DFT-HSE06 gives ordered Cs₀.₅KNa₀.₅VO₃F in P3̄m1 a calculated energy gap of 5.36 eV.
DFT-HSE06 predicts that PbICl in P3̄m1 has a calculated energy gap of 3.32 eV.
r2SCAN+rVV10 gives ScYS₃ in Pnma a calculated energy gap of 2.09 eV.
DFT-HSE06 gives BaNb2O6 in Pbam a calculated energy gap of 4.10 eV. When BaNb2O6 (C2221) is measured, the band gap is 3.77 eV (powder, diffuse reflectance).
DFT-HSE06 predicts that ThCO in C2/m has a calculated energy gap of 0.00 eV.
r2SCAN+rVV10 predicts that AlNa₃Te₃ in C2/c has a calculated energy gap of 2.48 eV.
r2SCAN+rVV10 predicts that SrOsO5 in P4/nmm has a calculated energy gap of 1.51 eV.
r2SCAN+rVV10 predicts that W₂O₃Se₅ in Cc has a calculated energy gap of 1.35 eV.
DFT-HSE06 gives SnCdCs₂O₄ in I4̄ a calculated energy gap of 3.38 eV.
DFT-HSE06 predicts that BeMgSe₂ in I4̄2d has a calculated energy gap of 3.62 eV.
r2SCAN+rVV10 gives Rh2TlP2 in I4/mmm a calculated energy gap of 0.00 eV.
DD-r2SCANH with spin-orbit coupling predicts that BaSbO₂Cl in Cmcm has a calculated energy gap of 5.03 eV.
DFT-HSE06 gives RbAcMo2O8 in C2/m a calculated energy gap of 5.50 eV.
DFT-HSE06 predicts that La₂TeS₂ in Pnma has a calculated energy gap of 0.75 eV.
DFT-HSE06 gives ordered Hf₀.₅Zr₀.₅O₄Te in P2₁ a calculated energy gap of 4.97 eV.
DFT-HSE06 gives calcite-type GaBO3 in R-3c a calculated energy gap of 6.26 eV.
DFT-HSE06 predicts that Sn₂Cs₂O₃ in Pmn2₁ has a calculated energy gap of 3.32 eV.
DFT-HSE06 predicts that Ca₄O₅H₂ in P3̄m1 has a calculated energy gap of 5.79 eV.
DFT-r2SCAN gives Pd5B2 in C2/c a calculated energy gap of 0.00 eV. When it is measured, the band gap is 0 eV (metallic, no gap).
DFT-HSE06 predicts that IrB₃S₃ in Cm has a calculated energy gap of 3.34 eV.
DFT-HSE06 gives cotunnite (PbCl₂) in Pnma a calculated energy gap of 3.97 eV. In experiments on PbCl2 (Pnma), the band gap is 4.86 eV (orthorhombic, 5 K, from n=1 and n=2 excitons, assumed hydrogenic, exciton series).
DD-RSH-CAM with spin-orbit coupling predicts that Li2ZnCl4 in I-42m has a calculated energy gap of 8.88 eV.
DFT-r2SCAN gives Zr2Pb2C in P-3m1 a calculated energy gap of 0.00 eV.
DFT-r2SCAN predicts that Sr2(CN2)Cl2 in C2/m has a calculated energy gap of 4.75 eV.
evGW0 predicts that BaO₂H₂ in P3̄m1 has a calculated energy gap of 6.91 eV.
DFT-HSE06 gives Sr3SnS in Pnma a calculated energy gap of 1.16 eV.
DFT-HSE06 predicts that PbCdSb₂As₄P₈ in Pnma has a calculated energy gap of 1.00 eV.
DD-r2SCANH with spin-orbit coupling predicts that AlCdCl₄ in P1̄ has a calculated energy gap of 5.32 eV.
DFT-HSE06 predicts that spinel CdY₂Se₄ has a calculated energy gap of 1.48 eV.
DFT-r2SCAN predicts that ZrNi2Cu2Al8 in Fmmm has a calculated energy gap of 0.00 eV.
DFT-HSE06 predicts that ZnBeO2 in Pna21 has a calculated energy gap of 4.77 eV.
r2SCAN+rVV10 predicts that Ag2BiTaO6 in R-3 has a calculated energy gap of 0.64 eV.